Computed values

Q: What does GW (G0W0 from PBE) give for InGaS3 (space group R32)?
A: The computed smallest direct gap is 1.350 eV.
Measurements on InGaS3 (P61) find a band gap of 2.73 eV (imaging spectroscopic ellipsometry).

Task: estimate the DFT-PBEsol result for MgWO4 (space group Cmcm) (remark: without LO-TO splitting).
Answer: highest zone-center phonon 975 cm-1
As measured, MgWO4 (wolframite, P2/c) has a highest zone-centre phonon of 916.8 cm⁻¹ (single crystal, Raman scattering).

Task: estimate the DFT (LDA) result for FeMn (space group Pm-3m).
Answer: density of states within about 0.2 eV of the Fermi level 1.202 states/eV per atom, mean Fermi velocity 2.980 10⁵ m/s, spin polarisation near the Fermi level 48.52 % and largest spin moment on one atom 1.688 μB

Task: estimate the PET-OMat-S (machine-learned potential) result for Al3AsS3 (space group R3m).
Answer: volume 21.2 Å³/atom

Task: estimate the SevenNet-0 (machine-learned potential) result for TiGeO4 (space group Cmmm).
Answer: volume 10.3 Å³/atom

Task: estimate the PBE+D3(BJ) result for Pt3S2Se4 (space group C2/m) (under biaxial strain of -0.8% in the (001) plane).
Answer: energy relative to the unstrained cell 1.501 meV/atom and mean in-plane stress, positive in tension -1.565 GPa

Task: estimate the DFT (LDA) result for MnPtNi6 (space group Pmm2).
Answer: density of states within about 0.2 eV of the Fermi level 1.480 states/eV per atom, spin polarisation near the Fermi level -46.08 % and largest spin moment on one atom 3.208 μB

Q: What does DFT-PBEsol give for rock-salt TiN (space group Fm-3m) (+1% biaxial strain in the (001) plane)?
A: The density of states within about 0.2 eV of the Fermi level is 0.412 states/eV per atom, the mean Fermi velocity is 7.185 10⁵ m/s, the energy relative to the unstrained cell is 3.864 meV/atom and the mean in-plane stress, positive in tension is 6.620 GPa.

Q: What does DFT-PBEsol give for HfTi2Nb2N5 (space group R3m) (-2% uniaxial deformation along [11-20])?
A: The volume is 10.1 Å³/atom.

Task: estimate the DFT (r2SCAN) result for MoP (space group P63/mmc).
Answer: volume 14.5 Å³/atom
When MoP (P-6m2) is measured, the volume is 14.35 Å³/atom (diffraction).

Q: What does DFT (LDA) give for Hf2Zr3CN4 (space group R-3m)?
A: The density of states within about 0.2 eV of the Fermi level is 0.301 states/eV per atom.

Task: estimate the HSE06@PBE result for Ga2InAlP4 (space group P3m1) (P3m1 order with 20% unlike pairs).
Answer: computed band gap 1.86 eV

Q: What does DFT-PBEsol give for InGaZnO4 (space group R3m) (under +2.25% shear between [0001] and [1-100])?
A: The energy relative to the unstrained cell is 1.122 meV/atom and the shear stress is 1.339 GPa.

Q: What does GFN1-xTB (tight binding) give for InAl5As6 (space group Pmm2)?
A: The volume is 22.3 Å³/atom.

Q: What does CHGNet 0.3.0 (machine-learned potential) give for CoNiO2 (space group P2/m) (under biaxial strain of -1% in the (010) plane)?
A: The volume is 9.5 Å³/atom.

Task: estimate the PET-OMat-S (machine-learned potential) result for Zn6SeS2Te3 (space group P31m) (under biaxial strain of +0.8% in the (0001) plane) (remark: without LO-TO splitting).
Answer: highest zone-center phonon 276 cm-1

Task: estimate the MACE-MPA-0 (machine-learned potential) result for In3AlO6 (space group R32) (R3 configuration, 38% heteroatomic pairs).
Answer: bulk modulus 170 GPa

Task: estimate the DFT-PBEsol result for TaGe (space group P6_3/mmc) (4 GPa, wurtzite starting geometry).
Answer: density 10.13 g/cm³, mean distance to the nearest neighbour 2.506 Å and shortest distance from Ta to another atom 2.506 Å

Task: estimate the DFT (r2SCAN) result for hcp Pd (space group P6_3/mmc) (under +2.25% shear between [1-100] and [0001]) (remark: without LO-TO splitting).
Answer: highest zone-center phonon 213 cm-1

Q: What does DFT-PBE give for NbSiC2 (space group P6_3mc)?
A: The density is 4.849 g/cm³, the mean distance to the nearest neighbour is 1.968 Å, the lattice constant a is 3.209 Å, the lattice constant c is 11.13 Å and the mean distance from the Nb site to its 4 nearest neighbours is 2.084 Å.

Q: What does DFT (r2SCAN) give for cubic HfO2 (space group Fm-3m) (remark: doubtful: it includes the strain energy of another functional's geometry)?
A: The energy relative to the P21/c structure is 76.02 meV/atom.

Task: estimate the hybrid DFT (HSE06) result for tetragonal BaTiO3 (space group P4mm) (+1% uniaxial strain along [001]).
Answer: computed smallest direct gap 3.857 eV
Experiment gives unstrained BaTiO3 (P4mm) a smallest direct gap of 3.05 eV (298 K, optical absorption).

Q: What does DFT-PBEsol give for ScTlSe2 (space group R-3m) (-1.2% uniaxial deformation along [0001])?
A: The lowest optical phonon at the zone centre (negative if imaginary) is 51.08 cm⁻¹.

Q: What does DFT-PBEsol give for Ni2AgCuIn2 (space group Amm2)?
A: The formation energy is 0.00 eV/atom.

Q: What does PET-OMat-S+D3(BJ) (machine-learned potential) give for ScSbSe2Te (space group R3m)?
A: The formation energy is -0.82 eV/atom.

Q: What does SevenNet-l3i5 (machine-learned potential) give for RbB3C5 (space group Amm2)?
A: The shear modulus (Hill average) is 32.93 GPa and the Young's modulus (Hill average) is 87.48 GPa.

Task: estimate the Stillinger-Weber (force field) result for a sheet of MoSTe.
Answer: lowest optical phonon at the zone centre (negative if imaginary) 157.4 cm⁻¹

Q: What does MACE-MPA-0 (machine-learned potential) give for Mg4TiSnO8 (space group F-43m)?
A: The shear modulus (Hill average) is 70.12 GPa, the Young's modulus (Hill average) is 181.1 GPa, the elastic constant C11 is 214.2 GPa, the elastic constant C12 is 110.1 GPa, the elastic constant C44 is 85.57 GPa and the Poisson's ratio (Hill average) is 0.292.

Q: What does DFT (r2SCAN) give for Ti2CN (space group R-3m) (under biaxial strain of +1% in the (0001) plane)?
A: The strain normal to the (0001) plane is -0.512 %.

Task: estimate the MACE-MPA-0 (machine-learned potential) result for Cs2LiGaI6 (space group P4/mmm).
Answer: bulk modulus 7 GPa

Task: estimate the DFT (LDA) result for cubic CsO4Cl (space group F-43m).
Answer: lowest optical phonon at the zone centre (negative if imaginary) 70.32 cm⁻¹

Q: What does DFT (r2SCAN) give for Ce2S2Te (space group P-3m1)?
A: The magnetic moment is 0.40 μB/atom.